With r2SCAN+U, we obtain for triclinic UNa₂F₆ (#2) a formation energy of -3.62 eV per atom.

Calculations on orthorhombic FeK₃S₄ (#42) with GGA-PBE yield a net magnetic moment of 0.00 μB per atom.

With HSEsol, we obtain for monoclinic ordered Ba₀.₅Sr₀.₅I₂ (#11) a net magnetic moment of 0.00 μB per atom.

Calculations on monoclinic V₇K₄SbO₂₀ (#6) with r2SCAN+U yield a calculated band gap of 1.04 eV.

When NbAgO3 (Pbcm) is measured, the volume is 12.15 Å³/atom (292 K, diffraction). With r2SCAN+U, we obtain for rhombohedral NbAgO₃ (#148) a volume of 13.5 Å³ per atom.

In the lab, ReKO4 (I41/a) shows a formation enthalpy of -1104 kJ/mol (298.15 K). With r2SCAN+rVV10, we obtain for scheelite-type ReKO₄ a formation energy of -2.06 eV per atom.

Calculations on tetragonal MnNiTe (#129) with r²SCAN yield a net magnetic moment of 0.00 μB per atom.

With r²SCAN, we obtain for tetragonal PtPd₅Gd₂ (#123) a density of 12.40 g/cm³, an energy above competing phases of 2 meV/atom, a cohesive energy of 5.16 eV/atom and a states at Fermi level of 0.41 per eV per atom.

With r2SCAN+rVV10, we obtain for orthorhombic VOBr₂ (#71) a formation energy of -1.61 eV per atom.

Calculations on monoclinic CoMgLa₂O₆ (#14) (double counting: following, kelvin: 600) with PBEsol+DMFT at 600 K, paramagnetic yield a gap of the paramagnet by DMFT of 0.6 eV, a paramagnet's largest lasting local moment along one axis by DMFT of 1.0 μB and a largest instantaneous local moment along one axis by DMFT of 1.54 μB.

With r²SCAN, we obtain for cubic PtMg₆O₈ (#225) a net magnetic moment of 0.00 μB per atom.

Calculations on orthorhombic TlOF (#63) with r2SCAN+rVV10 yield a volume of 16.4 Å³ per atom.

Calculations on rhombohedral ScBH (#166) with GGA-PBE yield a net magnetic moment of 0.00 μB per atom.

Calculations on NaPrPtSn (F-43m) with r²SCAN yield a formation energy of -0.77 eV per atom.

Calculations on rhombohedral InSc₂CsSe₄ (#166) with r2SCAN+rVV10 yield a density of 5.06 g/cm³ and a cohesive energy of 4.44 eV/atom.

With GGA-PBE, we obtain for tetragonal SnMgBa (#129) a density of 4.63 g/cm³, an energy above competing phases of -110 meV/atom, a cohesive energy of 2.78 eV/atom and a states at Fermi level of 0.12 per eV per atom.